## HfSiO in P4/nmm
DFT (PBEsol) results
remark: doubtful
density of states within about 0.2 eV of the Fermi level: 0.150 states/eV per atom

## (11$\bar{2}$0)-oriented MgCdSSe surface in P3m1, 8.3 Å film
r2SCAN meta-GGA results
electron affinity: 3.72 eV

## Pt2Cd3InZn2 in I4mm
PET-MAD-S 1.6 (machine-learned potential) results
formation energy: -0.20 eV/atom

## Y$_{2}$GaInN$_{4}$ in R$\bar{3}$m, neutral In vacancy defect (Vac$_{\mathrm{In}}$), 32-atom cell
DFT (PBEsol) results
remark: doubtful: the moment doesn't fit the electron count, so bands are partly filled on this k-mesh
net spin moment of the cell: 1.107 μB
largest spin moment on one atom: 0.105 μB

## W$_{3}$S$_{4}$Se$_{2}$ in Cm, two-dimensional structure, 1 layer
rev-vdW-DF2 results
hole mass (harmonic mean over directions): 0.454 m_e

## (10$\bar{1}$0)-oriented 4H-SiC surface, 10.7 Å film, hydrogen-capped
DFT (PBE) results
distance between the film's outermost nuclei other than H: 9.794 Å
shortest distance between two atoms other than H: 1.883 Å

## (110)-oriented L10 FePt surface, 7.6 Å film
DFT (PBE) results
work function: 4.93 eV

## Cd$_{5}$HgS$_{5}$Se in P31m, neutral Cd vacancy defect (Vac$_{\mathrm{Cd}}$) (next to 4 S), 36-atom cell, from the pure elements
DFT (PBEsol) results
remark: doubtful
formation energy: 3.81 eV

## K$_{2}$NaTaNb$_{2}$O$_{9}$ in Pm
DFT (PBEsol) results
electron effective mass: 0.45 m_e

## HfSnSi$_{2}$O$_{8}$ in Immm
DFT (PBEsol) results
transverse speed of sound in a polycrystal: 4.441 km/s
elastic Debye temperature: 682.6 K

## MnB$_{2}$ in P6/mmm
HSEsol results
remark: not the ground state
largest spin moment on one atom: 2.982 μB
lab value: ordered moment = 2.6 μB (powder, for Mn, neutron diffraction)

## InAl$_{3}$N$_{4}$ in P3m1
HSE06@PBE results
calculated smallest direct gap: 2.582 eV